Computed values

Task: estimate the DFT-PBE result for K2MgZnH6 [Fm-3m, cubic] (remark: doubtful: it includes the strain energy of another functional's geometry).
Answer: formation enthalpy -0.1 eV per atom

Task: estimate the DFT-PBEsol result for Hf2TiO6 [P-3m1] (at 10 GPa).
Answer: mean atomic volume 10 A^3/atom

Q: What does HSE06@PBE give for Mg3Cd4SeTe6 [Cm, monoclinic]?
A: The calculated minimum direct band gap is 1.989 eV.

Task: estimate the PBE+D3(BJ) result for MoSeTe [Pm].
Answer: DOS near EF (about ±0.4 eV) 0.343 states/eV per atom

Q: What does DFT (LDA) give for K2CaH2Cl2 [P4/mmm, tetragonal]?
A: The calculated minimum direct band gap is 3.187 eV.

Task: estimate the DFT-PBEsol result for Hg2ZnTe3 [C2, monoclinic] (remark: without LO-TO splitting).
Answer: ω_max(Γ) 197 cm^-1

Q: What does vdW-DF-C09 give for SnBr2 [Pnma] (-3.6% biaxial strain in the (001) plane)?
A: The hole effective mass mh* harmonically averaged over directions is 0.594 m_e, the strain energy is 8.323 meV per atom and the average in-plane stress (tensile positive) is -1.240 GPa.

Q: What does PET-OMat-S (machine-learned potential) give for PtNiCu2 [C2/m, monoclinic]?
A: The bulk modulus B0 is 183 GPa.

Q: What does DFT-PBEsol give for GaAl2As3 [Imm2, orthorhombic] (+3% biaxial strain in the (001) plane, other dimensions held) (remark: doubtful)?
A: The strain energy is 19.38 meV per atom.

Q: What does SevenNet-0 (machine-learned potential) give for LiBiGe2O6 [P4/mmm, tetragonal]?
A: The formation enthalpy is -1.5 eV per atom.

Task: estimate the DFT-PBEsol result for MgFe6Ga6 [P6/mmm].
Answer: DOS near EF (about ±0.4 eV) 0.529 states/eV per atom, spin polarization near the Fermi level -28.81 % and highest spin moment of any atom 1.893 μB

Task: estimate the DFT-r2SCAN result for Ca3VO4 [Pm-3m, cubic].
Answer: bulk modulus B0 130 GPa

Q: What does DFT-PBEsol give for BiCoO3 [R3c, rhombohedral] (+2% biaxial strain in the (0001) plane, other dimensions held)?
A: The mean nearest-neighbour distance is 2.034 angstrom, the minimum first-shell coordination distance d_min of Co is 1.953 angstrom and the maximum distance from Co to its first-shell neighbors is 1.983 angstrom.

Task: estimate the PBE0@PBE result for W3MoS4Se4 [Cm, monoclinic] (-1.6% biaxial strain in the (100) plane).
Answer: calculated energy band gap 2.0 eV

Q: What does DFT-PBEsol give for Pb2TiZrO6 [P4/mmm, tetragonal] (at 4.5 GPa)?
A: The hole effective mass mh* harmonically averaged over directions is 0.422 m_e.

Task: estimate the HSE06@PBE result for RbBe2BO3F2 [R32, rhombohedral].
Answer: calculated energy band gap 7.7 eV
As measured, it has an optical gap of 8.18 eV (UV absorption edge).